DFT results

According to HSE, CdP₂ (space group I4₁22) has a calculated E_gap of 1.38 eV. Measurements on CdP2 (phase not stated) find a band gap of 2.02 eV. According to HSE, hexagonal ZnTe (space group P6₃mc) has a calculated E_gap of 2.25 eV. As measured, ZnTe (P63mc) has a band gap of 2.3 eV (nanostructure, micro-photoluminescence of single nanowires at room temperature). At the r²SCAN level, BaSrMo₂O₈ (space group I4̄m2) shows a calculated E_gap of 4.35 eV. As measured, BaSrMo2O8 (alloy, I41/a) has a band gap of 4.71 eV (nanostructure, UV-visible absorption). According to DSH, CaMg₂Al₆C₆ (space group P3̄1m) has a calculated E_gap of 2.47 eV. According to DD-RSH-CAM, Al₂B₃N₅ (space group R3m) has a calculated E_gap of 4.90 eV. At the HSE level, MgZn₃S₃Se (space group Amm2) shows a calculated E_gap of 3.01 eV. According to HSEsol, SrCaMn₄Ge₄ (space group Cmmm) has a calculated E_gap of 0.00 eV. According to HSE, Ba₂HgCu (space group R3m) has a calculated E_gap of 0.00 eV.